compound	symmetry	case	functional	work function [eV]	measured
ThMn2Ge2	I4/mmm	(100) surface, 6.0 Å film	GGA-PBEsol	3.99	-
fcc Pd	-	(111) surface plane, 17.9 Å thick film	GGA-PBEsol	5.37	work function 5.67 eV ((111) face, from a review of measurements)
calcium palladium silicide CaPd$_{2}$Si$_{2}$	I4/mmm	(100) surface plane, 4.2 Å thick film	DFT-LDA	4.10	-
AlB2-type ZrB2	P6/mmm	(11-20) surface, 7.8 Å film	GGA-PBE	3.90	ZrB2 (P6/mmm): work function 3.7 eV (probably effective work function, thermionic emission)
SbTaSe4	-	sheet	GGA-PBE	5.47	-
intermetallic Cu$_{3}$Al	Pmmn	(100) surface plane, 8.3 Å thick film	DFT-LDA	5.08	-
C16 Zr$_{2}$Ni	-	(101) surface plane, 10.2 Å thick film	r²SCAN	3.52	-
intermetallic NiPt	R$\bar{3}$m	(10$\bar{1}$0) surface plane, 5.4 Å thick film	GGA-PBEsol	5.24	-
Ti$_{4}$CN$_{3}$	C2/m	(010) surface plane, 7.5 Å thick film	GGA-PBEsol	3.39	-
rhombohedral Bi	R-3m	(11-20) surface, 9.2 Å film	GGA-PBE	4.03	Bi (A7, R-3m): work function 4.36 eV (photoelectric)
Cu3SbSe4	I-42m	(100) surface, 8.4 Å film	WC	4.94	-
Li	-	slab model of the (110) surface, ≈10 Å thick, Li → Pb substitution at the outermost Li sites	GGA-PBEsol	4.15	-